When Ge6 Si5 Sn1 (space group Pm) (-1.6% uniaxial strain along [100]) is calculated with GLLB-SC, the calculated VBM–CBM gap is 0.52 eV.

We ran AM05 on bcc Fe and found that its calculated VBM–CBM gap is 0.00 eV. Measurements on Fe (Im-3m) find a band gap of 0 eV (a metal, no gap).

When CuAu-ordered CuInS₂ is calculated with HSE03, the calculated VBM–CBM gap is 0.93 eV. When CuInS2 (chalcopyrite, I-42d) is measured, the band gap is 1.55 eV (single crystal, 4.2 K, photoluminescence).

When cubic double perovskite Sr₂MgWO₆ is calculated with HSE06, the calculated VBM–CBM gap is 4.11 eV. Experiment gives Sr2MgWO6 (I4/m) an optical gap of 3.6 eV (onset of absorption, approximate).

We ran PBE+D3(BJ) on Bi3 Sb1 Te6 (space group Cm) (+2% biaxial strain in the (100) plane, other dimensions held) (remark: doubtful: the gap is so narrow that the bands may be crossed or inverted) and found that its calculated VBM–CBM gap is 0.13 eV.

When A-type La₂O₃ (+1.5% biaxial strain in the (0001) plane) is calculated with HSE06@PBE, the calculated VBM–CBM gap is 5.54 eV. When unstrained La2O3 (P-3m1) is measured, the band gap is 5.4 eV (single crystal, optical absorption edge).

We ran PBEsol on O4 Ti1 V1 (space group I4₁md) (+2.25% biaxial strain in the (001) plane) and found that its calculated VBM–CBM gap is 0.00 eV.

When Ga2 Sc1 V1 (space group Pmmm) is calculated with PBEsol, the calculated VBM–CBM gap is 0.00 eV.

We ran PBE+D4 on Mg1 O4 Zn3 (space group P3m1) (+3% biaxial strain in the (0001) plane, other dimensions held) and found that its calculated VBM–CBM gap is 1.02 eV. Experiment gives Mg1 O4 Zn3 (alloy, P63mc) a band gap of 3.83 eV (film, optical absorption).

We ran optB88-vdW on Ge1 Ni1 Pd1 (space group Pmn2₁) and found that its calculated VBM–CBM gap is 0.00 eV.

We ran LDA on VNbS4 (space group P-6m2) and found that its calculated VBM–CBM gap is 0.00 eV.

When C1 Mo2 Nb2 P3 (space group P3m1) is calculated with rev-vdW-DF2, the calculated VBM–CBM gap is 0.00 eV.